First-principles data

Nb2PdC (R-3m) was studied in SevenNet-0 (machine-learned potential) (remark: without LO-TO splitting), where its highest phonon wavenumber at q = 0 (without LO–TO splitting) equals 589 cm⁻¹.
MgSe₃Te₂Zn₄ (R3m, rhombohedral) was studied in PBEsol, where its me* equals 0.11 m₀.
Ba₃O₈Sr (Imm2, orthorhombic) was studied in r²SCAN, where its transverse sound velocity vt of the polycrystalline aggregate equals 1.774 km s⁻¹ and its Debye temperature from elastic constants equals 218.9 K.
Within r2SCAN+rVV10, AlCo₂Ta (P4/mmm, tetragonal) is found to have a cell volume per atom of 12.5 A^3/atom.
Within PBEsol, Cl₃Mg₃P (Pm-3m, cubic) is found to have a softest optical mode frequency at q = 0 (negative if unstable) of 88.23 cm⁻¹, an average high-frequency dielectric constant of 4.623, an isotropic average of the lattice thermal conductivity tensor at 300 K of 3.758 W/(m K), an orientation-averaged phonon thermal conductivity at 300 K for isotopically pure material of 3.809 W/(m K), a long-wavelength index of refraction (isotropic average) of 2.150 and a linear birefringence (e-ray index minus o-ray index) of 0.000.
NbRu₃ (P6₃/mmc, hexagonal) was studied in PBEsol (remark: without LO-TO splitting), where its highest phonon wavenumber at q = 0 (without LO–TO splitting) equals 223 cm⁻¹.
AlBiSe₃ (R3m, rhombohedral) was studied in HSE06+D3(BJ), where its cell volume per atom equals 23.4 A^3/atom.
Within LDA, Mo₄Nb₃ (R-3m, rhombohedral) is found to have a DOS near EF (about ±0.2 eV) of 0.529 states/eV per atom.
Within r²SCAN, MgO₃Si (C2/m, monoclinic) is found to have a cell volume per atom of 9.9 A^3/atom. Experiment gives MgO3Si (Pbca) a volume of 10.41 Å³/atom (diffraction).
Al₂PtRu₃Ti₂ (I-4m2, tetragonal) was studied in PBEsol, where its ΔEf equals -0.88 eV per atom.
Si₃Sn (P-6m2, hexagonal) was studied in rMS-RPBEl, where its DOS near EF (about ±0.2 eV) equals 0.089 states/eV per atom.
Within r²SCAN, SrLa2ZrO6 (R-3) (remark: without LO-TO splitting) is found to have a highest phonon wavenumber at q = 0 (without LO–TO splitting) of 653 cm⁻¹.
Within PBEsol0, CdHgSe₃Zn (Pmm2, orthorhombic) is found to have a theoretical Eg (direct) of 1.480 eV.
Within PET-OMat-S (machine-learned potential), BaBr₂H (P2/m, monoclinic) is found to have a cell volume per atom of 30.1 A^3/atom.
Within HSEsol, rhombohedral KNbO3 (R3m) (+1.5% uniaxial strain along [1-100], other dimensions held) is found to have a theoretical Eg (direct) of 4.662 eV.
WCo2Cu (I4/mmm) was studied in PBEsol, where its ΔEf equals 0.02 eV per atom.
Within PET-OMAD-S (machine-learned potential), Al₂PSb (P3m1, trigonal) (+3% biaxial strain in the (0001) plane) is found to have a cell volume per atom of 25.5 A^3/atom.
NS₃Y₄ (I4/mmm, tetragonal) was studied in r²SCAN, where its DOS near EF (about ±0.2 eV) equals 0.354 states/eV per atom.
NaSTl (P4/nmm, tetragonal) (on the lattice of AgTlS) was studied in LDA, where its theoretical band gap equals 1.05 eV.
cubic Mn₂RuSn (F-43m, cubic) (-1% biaxial strain in the (111) plane) was studied in r2SCAN+rVV10, where its DOS near EF (about ±0.2 eV) equals 0.322 states/eV per atom, its Fermi-surface average of vF equals 4.850 10⁵ m/s, its degree of spin polarisation around EF equals 62.86 % and its largest atomic spin magnetic moment equals 3.970 Bohr magnetons.
Within BEEF-vdW, AlB4N5 (I-4) (at 4 GPa) is found to have a cell volume per atom of 6.7 A^3/atom.
Ge₆HfTaTi (P2, monoclinic) was studied in LDA, where its DOS near EF (about ±0.2 eV) equals 0.312 states/eV per atom.
BaCaH₂N₂ (I4₁md, tetragonal) was studied in PBEsol+D3 (remark: doubtful), where its hole conductivity effective mass (directional harmonic mean) equals 0.802 m₀.
CaSrSb2As2 (Pm) (on the lattice of BaSrSb2As2) was studied in PBEsol, where its average distance from each atom to its closest neighbor equals 2.919 Å and its Ca-site bond length averaged over the 10 nearest neighbours equals 3.354 Å.